Crystal & Symmetry & Case & Method & Remark & Computed VBM–CBM gap [eV] & experimental value \\
\hline
AlLu3O6 & R3 & under 9 GPa & DFT (PBEsol) & - & 4.23 & - \\
SSc6SnTe4 & C2/m & - & optB88-vdW & - & 0.00 & - \\
Cd5Sc4Ta & P4/mmm & - & rev-vdW-DF2 & - & 0.00 & - \\
AsS3Sb3 & R-3m & - & r²SCAN+D3(BJ) & - & 0.00 & - \\
SnZnGe2O6 & R3 & R3 order with 29% unlike pairs & HSE06 hybrid DFT & - & 0.94 & - \\
PbSn3Te4 & Pm-3m & - & HSE06 hybrid DFT & - & 0.22 & - \\
Ag2Cl6KRb & P-1 & under 8 GPa & DFT (PBEsol) & - & 0.00 & - \\
CeInPt4 & F-43m & - & r²SCAN+SOC & - & 0.00 & band gap 0 eV (cubic, a metal, no gap) \\
Ce4IrS2Se & P2/m & - & PBEsol+SOC & - & 0.00 & - \\
Bi2MnO8Pt & Cmmm & - & DFT (PBEsol) & - & 0.00 & - \\
Co2Si3TiZr2 & Cmc2_1 & (001) in-plane biaxial strain of +1% & HSE06 hybrid DFT & - & 0.00 & - \\
AsAuSe & P2_1/m & under 3 GPa & HSE06 hybrid DFT & - & 0.00 & - \\
Zr4MnPd3 & P4/mmm & - & HISS & - & 0.00 & - \\
CsGaTe2 & Ama2 & - & MN12-SX & - & 1.97 & - \\
CrPtF6 & P-31c & - & HSE06 hybrid DFT & - & 1.64 & - \\
Co3Mo3Nb & P-6m2 & - & HSE06 hybrid DFT & - & 0.00 & - \\
Al12CoNi & P-1 & [001] axis strained by +2.4%, remaining dimensions unchanged & HSE06 hybrid DFT & - & 0.00 & - \\
C8H9N3O2S2 & P-1 & - & rVV10 & - & 2.50 & - \\
ScGe2BiSe5 & R3m & - & rev-vdW-DF2 & doubtful: the gap is so narrow that the bands may be crossed or inverted & 0.02 & - \\
Ag3InSe2 & R32 & - & DFT (PBEsol) & - & 0.00 & - \\
Al2O7Ti2 & C2/c & +1.5% uniaxial deformation along [001] & HSE06 hybrid DFT & - & 5.37 & - \\
TiAlN2 & R-3m & - & DFT (PBEsol) & - & 0.00 & - \\
F6HgMgNa2 & R3 & ordered R3 structure with 46% unlike-atom pairs & DFT (PBEsol) & - & 2.44 & - \\
AlPb3Pd2 & Fmm2 & at the lattice parameters of Pd2InPb3 & r2SCAN meta-GGA & - & 0.00 & - \\
Ta2W8Zr & C2/m & - & HISS & - & 0.00 & - \\
In6O & R-3m & - & DFT (PBEsol) & - & 0.00 & - \\
HNZr & P4_222 & - & HSE06 hybrid DFT & - & 1.13 & - \\
HfTi2Ga4 & Immm & at 16 GPa & HSE06 hybrid DFT & - & 0.00 & - \\
NaTaI6 & C2/m & -2% biaxial strain in the (010) plane & HSE06+D3 & - & 1.70 & - \\
BrPPbSr & R3m & +1% uniaxial deformation along [1-100] & HSE06 hybrid DFT & - & 1.95 & - \\
AuSiY & P6_3/mmc & at the lattice parameters of YCuSi & DFT-LDA & - & 0.00 & - \\
In & Fm-3m & - & DFT-LDA & - & 0.00 & In (I4/mmm): band gap 0 eV (a metal, no gap) \\